Formula, Symmetry, Case, Theory, Remark, Result, experiment
monoclinic Nb2Sn3Te10, "C2/m, No. 12", -, HSE06+D3(BJ), -, computed electronic band gap 0.00 eV, -
cubic Ba2RuBiO6, "Fm-3m, No. 225", -, HSE, not the ground state, atomic volume 15.1 Å3/atom, "Ba2RuBiO6 (Cmcm): volume = 15.85 Å³/atom (293 K, diffraction)"
orthorhombic YIn2Ga2N5, "Immm, No. 71", -, r²SCAN, -, a 3.177 Å; b-axis lattice constant 4.671 Å; cell length c 15.91 Å; density 7.425 g/cm3; average nearest-neighbor distance ⟨d_NN⟩ 2.199 Å, -
trigonal Sn3S4Te2, "P3m1, No. 156", same cell size and shape as Zr3S4Te2, HSE06+D3(BJ), -, computed electronic band gap 0.00 eV, -
cubic Ga4As3Bi, "P-43m, No. 215", -, GFN1-xTB (tight binding), -, relative energy E_rel (reference: Amm2 ordering) -12.02 meV/atom, -
monoclinic Li4CdN2, "C2/m, No. 12", "biaxial ε_∥ = -2.4%, (0001) plane", r²SCAN, -, computed minimum direct energy gap 1.567 eV, -
orthorhombic FeCoPtPd, "Pmmm, No. 47", -, MS2, -, net magnetization 1.45 μB per atom, -
monoclinic ZrW2MoSi4, "C2/m, No. 12", -, r²SCAN, -, atomic volume 15.7 Å3/atom, -
Cs2TeCl4Br2, I4/mmm, -, r²SCAN, -, formation energy -1.48 eV/atom, -
MnFe3Si4, R3, +1.6% biaxial strain in the (0001) plane, GGA-PBEsol, -, electronic density of states near the Fermi level (within about 0.2 eV) 0.815 states/eV per atom; spin polarization around the Fermi energy -21.27 %; ⟨σ_∥⟩ (tension positive) 7.537 GPa, -
orthorhombic SrPd2In, "Pmma, No. 51", "biaxial ε_∥ = +2%, (001) plane", GGA-PBEsol, -, atomic volume 22.6 Å3/atom, -
orthorhombic Sr2Ga2Bi, "Cmmm, No. 65", -, GGA-PBEsol, -, wavenumber of the lowest-lying optical phonon at the Brillouin zone centre (negative if imaginary) 62.55 cm-1, -
orthorhombic RuCo4Al5, "Cmmm, No. 65", "biaxial ε_∥ = -2.4%, (001) plane", DFT-LDA, -, electronic density of states near the Fermi level (within about 0.2 eV) 0.354 states/eV per atom, -
orthorhombic NiMoO4, "Cmcm, No. 63", magnetic ordering: 90° spiral, HSE, -, net magnetization 0.00 μB per atom, -
orthorhombic Sc3SbIn2F14, "Imm2, No. 44", -, HSE, -, computed minimum direct energy gap 5.115 eV; optical transition energy (median) 9.319 eV, -
rhombohedral MgPbSSe, "R3m, No. 160", "+2.4% strain along the [0001] axis, no transverse cell relaxation", DFT-LDA, -, strain energy E_s 4.221 meV/atom; σ_uniaxial (tensile > 0) 2.498 GPa, -
EuAu, Cmcm, -, GGA-PBEsol, -, density 11.30 g/cm3; average nearest-neighbor distance ⟨d_NN⟩ 3.012 Å; a 4.020 Å; b-axis lattice constant 11.10 Å; cell length c 4.597 Å; mean distance between the gold site and the 9 closest atoms 3.085 Å, -
orthorhombic ordered In0.875Al0.125Sb, "Amm2, No. 38", uniaxial [010] strain of -2%, GGA-PBEsol, -, atomic volume 33.7 Å3/atom, -
hexagonal VTi2C2, "P63/mmc, No. 194", -, MACE-MPA-0 (machine-learned potential), -, wavenumber of the lowest-lying optical phonon at the Brillouin zone centre (negative if imaginary) -62.37 cm-1, -
monoclinic AlSBr, "C2/m, No. 12", -, GW (G0W0 from r2SCAN), -, computed electronic band gap 5.77 eV, -
Zn7Se6Te, R3m, -, r²SCAN, -, electron band mass 0.12 m₀, -
tetragonal Ti2CoPd, "P4/mmm, No. 123", -, MACE-MPA-0 (machine-learned potential), -, atomic volume 14.4 Å3/atom, -
cubic CeCu3B, "Pm-3m, No. 221", same cell size and shape as CeRh3B, r²SCAN, doubtful, electronic density of states near the Fermi level (within about 0.2 eV) 2.191 states/eV per atom; maximum spin magnetic moment on a single atom 0.885 μ_B, -
orthorhombic HgMgSeTe, "Pmn21, No. 31", -, r²SCAN, -, isotropic aggregate V_S 1.613 km/s; θ_D from elastic constants 172.2 K, -
C6H14N4O4Te2, P-1, -, r2SCAN+D3(BJ), -, wavenumber of the lowest-lying optical phonon at the Brillouin zone centre (negative if imaginary) 39.60 cm-1, -
cubic RhCo3N, "Pm-3m, No. 221", -, GGA-PBEsol, -, elastic stiffness c44 96.49 GPa; maximum spin magnetic moment on a single atom 1.562 μ_B; Hill-averaged Poisson ratio 0.304; longitudinal acoustic velocity (polycrystalline average) 6.431 km/s; isotropic aggregate V_S 3.415 km/s; θ_D from elastic constants 521.0 K, -
trigonal ZrHfSnTe6, "P3m1, No. 156", -, rev-vdW-DF2, -, computed electronic band gap 0.00 eV, -
trigonal NaLiV2S4, "P-3m1, No. 164", same cell size and shape as NaLiTa2S4, HSE, -, computed minimum direct energy gap 0.676 eV; reciprocal of the direction-averaged inverse hole effective mass 1.070 m₀; polycrystalline shear modulus in the Voigt-Reuss-Hill approximation 45.41 GPa; Hill Young's modulus E_H 107.5 GPa; elastic stiffness c11 140.9 GPa; elastic stiffness c12 32.45 GPa, -
rock-salt HgO, Fm-3m, -, WC, -, electronic density of states near the Fermi level (within about 0.2 eV) 0.400 states/eV per atom; average band velocity magnitude at E_F 3.163 10⁵ m/s, -
monoclinic Cs4IrS4, "C2/m, No. 12", -, HSE, not the ground state, a 11.27 Å; b-axis lattice constant 8.026 Å; cell length c 7.430 Å; density 4.297 g/cm3; average nearest-neighbor distance ⟨d_NN⟩ 2.821 Å; cell angle beta (conventional cell) 101.5 °, -
tetragonal In3BiTe4, "I4/mmm, No. 139", -, TM, doubtful, electronic density of states near the Fermi level (within about 0.2 eV) 0.541 states/eV per atom, -
cubic GeSe2, "Pa-3, No. 205", -, r2SCAN+rVV10, -, density 5.146 g/cm3; average nearest-neighbor distance ⟨d_NN⟩ 2.528 Å; a 6.677 Å; closest interatomic contact involving germanium 2.824 Å, GeSe2 (orthorhombic): density = 4.345 g/cm³